According to PET-OMat-S (machine-learned potential), FeIr₄Si₂ (R3̄m, rhombohedral) has an atomic volume of 14.1 Å³/atom.
At the DFT (r2SCAN) level, Mg₄CuSe₅ (Immm, orthorhombic) shows a mass density of 4.675 g/cc, a mean distance to the closest neighbouring atom of 2.671 angstrom, a lattice parameter along the a axis of 3.820 angstrom, a cell parameter along the b axis of 5.371 angstrom, a cell parameter along the c axis of 19.24 angstrom and a ⟨dNN⟩ (Se site, 6-fold coordination) of 2.703 angstrom.
According to Tersoff (force field), Si₇C (Pm, monoclinic) has an atomic volume of 17.0 Å³/atom.
At the r2SCAN+D3(BJ)-ATM level, Pt3AgCu4 (Pmm2) (-3% uniaxial strain along [010]) shows a near-Fermi-level density of states (DOS, window half-width ≈ 0.2 eV) of 0.442 states/eV per atom and a uniaxial stress (tension positive) of -1.754 GPa.
At the PET-MAD-S 1.6 (machine-learned potential) level, Cd₂SnSSe₂ (P3̄m1, trigonal) shows a bulk modulus K of 63 GPa.
At the DFT (r2SCAN) level, SrMgNi2Si2 (P-3m1) (on the lattice of SrMgPt2Si2) shows a near-Fermi-level density of states (DOS, window half-width ≈ 0.2 eV) of 0.456 states/eV per atom.
At the r2SCAN+D4 level, AtBr₂Cl (Cmc2₁, orthorhombic) shows a hole eff. mass (directional harmonic avg.) of 1.461 mₑ.
According to DFT (r2SCAN), alpha-AgAlO₂ (+0.75% uniaxial deformation along [112̄0]) (remark: doubtful) has a hole eff. mass (directional harmonic avg.) of 1.164 mₑ.
At the DFT (r2SCAN) level, chalcopyrite CuInTe₂ (-1.5% uniaxial deformation along [001]) shows a computed band gap of 0.43 eV. In experiments on unstrained CuInTe2 (I-42d), the band gap is 1.06 eV.
According to MACE-MPA-0 (machine-learned potential), Au₆Mn₅ (Immm, orthorhombic) (remark: not the ground state) has an atomic volume of 17.4 Å³/atom.
According to PET-OMat-S (machine-learned potential), Pd₃Au₂AgPb₂ (Amm2, orthorhombic) has a softest optical mode frequency at q = 0 (negative if unstable) of 36.39 cm-1.
At the DFT (r2SCAN) level, Rh₂AgCu₃ (P4/mmm, tetragonal) shows a mass density of 10.48 g/cc, a mean distance to the closest neighbouring atom of 2.614 angstrom, a lattice parameter along the a axis of 2.720 angstrom, a cell parameter along the c axis of 10.80 angstrom and a ⟨dNN⟩ (Rh site, 12-fold coordination) of 2.636 angstrom.